DFT results

Calculations on CdO6Sn2Zn [R3] with PET-OMAD-S (machine-learned potential) yield an average volume per atom of 12.2 Å³ per atom.

Calculations on Ag3CuIn2Sn2 [Pm] with DFT-PBE yield a shortest Sn nearest-neighbour distance of 2.767 angstrom and a largest Sn–ligand distance in the first coordination shell of 3.739 angstrom.

Calculations on Mg2Co3Ni3C2 [P4mm] with DFT-PBEsol yield a formation enthalpy of -0.15 eV per atom.

With revPBE+D3(BJ), we obtain for magnesium germanium nitride [R3m] (remark: doubtful: the gap is so narrow that the bands may be crossed or inverted) a theoretical band gap of 0.14 eV. In experiments on MgGeN2 (Pna21), the band gap is 4.28 eV (film, optical transmittance).

With rev-vdW-DF2, we obtain for V2WC3 [P-62c] a theoretical band gap of 0.00 eV.

Calculations on lithium indium oxide [R-3m] (-0.75% uniaxial strain along [0001]) with DFT-PBEsol yield a strain energy of 0.351 meV atom⁻¹ and a longitudinal stress in uniaxial tension (+) or compression (−) of -0.998 GPa.

Calculations on wurtzite indium arsenide with DFT-PBEsol yield a theoretical band gap of 0.00 eV. Measurements on InAs (wurtzite, P63mc) find a band gap of 0.48 eV (nanostructure, 10 K, polarized photocurrent spectroscopy).

Calculations on GaAl2As3 [Cmcm] (at 4 GPa) with DFT-PBE yield a largest Ga–ligand distance in the first coordination shell of 2.474 angstrom and a relative change in volume ΔV/V_0 of -5.872 %.